First-principles data

1. coloradoite (mercuric telluride): SevenNet-0+D3(BJ) (machine-learned potential) average volume per atom 35 Å³/atom; vs experiment: volume 33.70 Å³/atom (diffraction)
2. antimony triiodide (SbI<sub>3</sub>), 2D form, biaxially strained in plane by -1.6%: DFT (r2SCAN) average nearest-neighbor distance ⟨d<sub>NN</sub>⟩ 3.033 Å, out-of-plane distance between the outermost atoms 3.587 Å, shortest Sb–neighbor distance in the first coordination shell 3.033 Å, largest Sb–ligand distance in the first coordination shell 3.033 Å
3. CdHgSTe (R3m): PET-OMAD-S (machine-learned potential) lowest optical-branch frequency at the BZ center (negative for an imaginary mode) 19.78 cm^-1
4. W3Mo5N8 (Cm), +2% biaxial strain in the (001) plane, other dimensions held: DFT (PBEsol) average nearest-neighbor distance ⟨d<sub>NN</sub>⟩ 2.161 Å, shortest W–neighbor distance in the first coordination shell 2.118 Å, largest W–ligand distance in the first coordination shell 2.251 Å